Formula & Space group & System & experiment & Theory & Remark & Result \\
\hline
chromium platinum fluoride (CrPtF$_{6}$) & P$\bar{1}$ & - & - & HSE & - & cell volume per atom 12.8 Å³ per atom \\
ilmenite-type ZnSnO3 & R-3 & -3% uniaxial strain along [0001] & - & rigid-ion Morse (force field) & - & strain energy 6.534 meV per atom; tension-positive uniaxial stress -6.242 GPa \\
intermetallic Co$_{3}$NiAl$_{2}$ & Cm & ε$_{biax}$ = +1.6% in the (100) plane & - & optB88-vdW & - & net magnetic moment μ 0.44 Bohr magnetons per atom \\
ordered CrBr$_{3.5}$Cl$_{0.5}$ & Cm & - & - & HSE & - & calculated E$_{gap}$ 1.42 eV \\
tungsten platinum gallium sulfide (W$_{4}$PtGaS$_{8}$) & F$\bar{4}$3m & - & - & r²SCAN & - & cell volume per atom 18.2 Å³ per atom \\
indium sulfide (InS) & I4/mmm & - & InS (Pnnm): volume 23.29 Å³/atom (diffraction) & r²SCAN & - & cell volume per atom 22.4 Å³ per atom \\
WSe$_{3}$O$_{12}$ & C2 & uniaxially strained by -1% along [001] & - & HSE & - & calculated E$_{gap}$ 1.69 eV \\
lanthanum manganese carbide (LaMnC$_{2}$) & P4$_{1}$ & - & - & r²SCAN & - & DOS within ~0.4 eV of E$_{F}$ 0.264 states/eV per atom; spin polarisation near the Fermi level -10.21 %; largest local spin magnetic moment μ$_{spin}$ 2.912 μB \\
Ag2YGaGeO6 & C2 & at 1.5 GPa & - & GGA-PBEsol & - & cell volume per atom 13.8 Å³ per atom \\
1T-PdTe$_{2}$ & - & ε$_{biax}$ = -3% in the (10$\bar{1}$0) plane & - & r²SCAN & doubtful & strain energy 11.93 meV per atom \\
GdMn2Si2 & I4/mmm & -0.8% biaxial strain in the (001) plane & unstrained GdMn2Si2 (tetragonal ThCr2Si2-type, I4/mmm): saturation moment per atom 0.9 μB (5 K, vibrating sample magnetometry) & GGA-PBEsol & - & net magnetic moment μ 2.06 Bohr magnetons per atom \\
GeSc$_{2}$Te$_{4}$ & I$\bar{4}$m2 & - & - & r²SCAN & - & cell volume per atom 29.2 Å³ per atom \\